- cubic strontium titanate in #221, +1.5% shear, axes [001] and [110]: OFR2 effective mass of electrons 0.59 mₑ [lab value: SrTiO3 (Pm-3m): electron mass = 1.8 mₑ (roughly, a density-of-states mass, at light doping, below 9 K, from the electronic specific heat, on Nb-doped single crystals)]
- monoclinic Cs2Pb2STe2 in #12: hybrid DFT (HSE06) effective mass of electrons 0.66 mₑ
- cotunnite (lead chloride) in #62, +2.25% shear, axes [010] and [100]: GLLB-SC effective mass of electrons 0.97 mₑ
- rhombohedral Mn3WO6 (manganese tungsten oxide) in #148, -0.5% [11-20] uniaxial strain: rSCAN (remark: not the ground state; doubtful) effective mass of electrons 1.79 mₑ
- Sr2TaNbN2O4 in P4cc, at 5 GPa: DFT-PBEsol effective mass of electrons 0.52 mₑ
- rhombohedral Al4As4HgSe in #160: DFT-PBEsol effective mass of electrons 0.09 mₑ
- rhombohedral AlGe3H12N in #160: r2SCAN+rVV10 (remark: doubtful) effective mass of electrons 1.21 mₑ
- orthorhombic Al3In2P4Sb in #44: optB88-vdW effective mass of electrons 0.12 mₑ
- Ba2Al2O5 in P4/mmm, at 5 GPa: DFT-PBEsol effective mass of electrons 0.62 mₑ
- tetragonal CHN: optB86b-vdW effective mass of electrons 1.08 mₑ
- thortveitite-type magnesium pyroarsenate, +2% [010] uniaxial strain: mTASK effective mass of electrons 0.51 mₑ
- triclinic Ag2CuO4P in #1: hybrid DFT (HSE06) effective mass of electrons 0.63 mₑ
- ZnGaAlS4 in I-4, +1.2% biaxial strain in the (001) plane: PBEsol+D3(BJ) effective mass of electrons 0.24 mₑ
- Mg2GeO4 in Fd-3m: TASK effective mass of electrons 0.41 mₑ
- monoclinic Pb2Hf2ZrO8 (lead hafnium zirconium oxide) in #12, under an applied pressure of 10 GPa: DFT (r2SCAN) (remark: doubtful) effective mass of electrons 1.16 mₑ
- triclinic CF5NS2 in #2, (100) in-plane biaxial strain of +2%, no out-of-plane cell relaxation: rev-vdW-DF2 (remark: doubtful: two programs disagree under rev-vdW-DF2) effective mass of electrons 2.90 mₑ
- BaSrHf2O6 in I-42m: DFT (LDA) effective mass of electrons 0.65 mₑ
- hexagonal CsFO3PbSi in #187: LAK effective mass of electrons 1.02 mₑ
- hexagonal tungsten diselenide (WSe2) in #187, -1.5% equibiaxial strain in (0001): HSE06+D3 effective mass of electrons 0.44 mₑ
- orthorhombic Ba2CaOP2Sr in #67: AM05 effective mass of electrons 0.19 mₑ
- monoclinic Ag2InSbTe4 in #5, constrained to the Ag2SbGaTe4 lattice: DFT (r2SCAN) effective mass of electrons 0.30 mₑ
- Sn2GeZnS4 in Pm: rVV10 effective mass of electrons 0.45 mₑ
- monoclinic ordered Sn0.5Si2.5N4 in #6, +4.5% shear, axes [010] and [001]: GFN1-xTB (tight binding) (remark: doubtful) effective mass of electrons 1.19 mₑ
- rhombohedral KInBr3 (potassium indium bromide) in #146: DFT (LDA) effective mass of electrons 0.40 mₑ